DFT results

GW (G0W0@PBE) run on Cd2SSe (P-4m2) finished: calculated smallest direct gap = 1.462 eV
PBE run on GaBAs2 (R3m, no. 160), under 6 GPa finished: calculated smallest direct gap = 0.337 eV
PBEsol run on α-Ga2O3 (R-3c) finished: calculated smallest direct gap = 2.586 eV [experimental value: smallest direct gap 5.3 eV (α (corundum))]
rev-vdW-DF2 run on GeS (Cmcm, no. 63) finished: calculated smallest direct gap = 0.933 eV [experimental value: GeS (Pnma): smallest direct gap 1.59 eV (single crystal, 295 K, photoreflectance)]
B3LYP run on ScAl2N3 (Cm, no. 8) finished: calculated smallest direct gap = 5.351 eV
HSE06@PBE run on PbZnNCl (P3m1, no. 156), under biaxial strain of +3% in the (0001) plane finished: calculated smallest direct gap = 2.694 eV
HSE06+D3(BJ) run on TiSiC2 (R3m, no. 160), uniaxially strained by +0.8% along [0001] finished: calculated smallest direct gap = 2.183 eV
HSE06@PBE run on In3GaTeSe3 (P3m1), -1.2% biaxial strain in the (0001) plane finished: calculated smallest direct gap = 1.088 eV
HSE06 run on Pb2TiSnO6 (Pmm2, no. 25) finished: calculated smallest direct gap = 3.154 eV
GW (G0W0@PBE) run on cubic perovskite AgTaO3 finished: calculated smallest direct gap = 3.640 eV
GW (G0W0@PBE) run on CsKBrI (P4mm), +2% biaxial strain in the (100) plane finished: calculated smallest direct gap = 6.149 eV
HSE06@PBE run on In2ClI (Amm2, no. 38) finished: calculated smallest direct gap = 1.679 eV
HSE06@PBE run on PbSnO2 (P4mm) finished: calculated smallest direct gap = 2.539 eV
HSE06@PBE run on HfZrO4 (P21/m, no. 11), under biaxial strain of -0.5% in the (010) plane finished: calculated smallest direct gap = 6.306 eV
PBEsol run on SiP, sheet finished: calculated smallest direct gap = 1.795 eV
GW (G0W0@PBE) run on MgSiN2 (R3m) finished: calculated smallest direct gap = 3.009 eV [experimental value: MgSiN2 (Pna21): smallest direct gap 6.35 eV (film, optical transmittance)]
GFN1-xTB (tight binding) run on Zr4S5Se3, sheet, +0.8% biaxial strain in its plane finished: calculated smallest direct gap = 0.832 eV
GLLB-SC run on Cd3STe2 (Cm) finished: calculated smallest direct gap = 0.899 eV
GW (G0W0@LDA) run on t-HfO2 finished: calculated smallest direct gap = 6.630 eV [experimental value: HfO2 (monoclinic, P21/c): smallest direct gap 5.61 eV (powder, 300 K, diffuse reflectance)]
PBE0 run on Hf2TiO6 (P-3m1) finished: calculated smallest direct gap = 4.394 eV
PBE+D3(BJ) run on Cd4S3Se (Cm, no. 8) finished: calculated smallest direct gap = 0.874 eV
PBEsol0 run on Sc2Ge2Te5 (P-3m1, no. 164), +1% strain along [1-100], no Poisson relaxation finished: calculated smallest direct gap = 1.683 eV
PBE run on ZrMoO5 (Pm, no. 6), under biaxial strain of -1% in the (010) plane finished: calculated smallest direct gap = 1.068 eV
LDA run on RbHgF3 (Pm-3m) finished: calculated smallest direct gap = 2.463 eV